ScAlN$_2$ (P-4m2, no. 115), under biaxial strain of -0.75% in the (100) plane
functional: HSEsol
calculated band gap: 3.29 eV

GaP, +1.6% (001) biaxial strain, out-of-plane dimension fixed
functional: DFT (PBE)
calculated band gap: 1.49 eV
measured: unstrained GaP (F-43m): band gap = 2.26 eV (300 K)

alpha-Ga, [010]–[001] shear strain: +3.6%
functional: DFT (PBEsol)
calculated band gap: 0.00 eV
measured: unstrained Ga (Cmce): band gap = 0 eV (a metal, no gap)

MoPdSi$_2$ (P4/mmm, no. 123)
functional: DFT (PBEsol)
calculated band gap: 0.00 eV